{"compound": "W₃Mo₂Ru₃", "space_group": "#6", "method": "LDA+SOC", "theoretical band-gap energy [eV]": 0.0}
{"compound": "PtTe2", "space_group": "P-3m1", "system": "-2% biaxial strain in the (0001) plane", "method": "HSE12s", "theoretical band-gap energy [eV]": 0.0, "measured": "PtTe2 (layered 1T, P-3m1): band gap = 0.5 eV (monolayer, scanning tunneling spectroscopy)"}
{"compound": "Mo₃VSe₄Te₄", "space_group": "#6", "system": "uniaxial strain ∥ [010]: -1.5%", "method": "OFR2", "theoretical band-gap energy [eV]": 0.0}
{"compound": "Rb3MnO4", "space_group": "I-42m", "system": "at 2 GPa", "method": "DD-r²SCANH", "theoretical band-gap energy [eV]": 5.6}
{"compound": "Ta3N5", "space_group": "Cmcm", "system": "+3% uniaxial strain along [100]", "method": "DFT (LDA)", "theoretical band-gap energy [eV]": 0.9}
{"compound": "cubic perovskite RbHgF₃", "method": "DFT (LDA)", "theoretical band-gap energy [eV]": 0.5}
{"compound": "YScGaN3", "space_group": "Imm2", "system": "at 7.5 GPa", "method": "LAK", "theoretical band-gap energy [eV]": 1.6}
{"compound": "TiNb₂Si₂C₅", "space_group": "#156", "system": "at the lattice parameters of ZrNb₂Si₂C₅", "method": "DFT-r2SCAN", "theoretical band-gap energy [eV]": 0.0}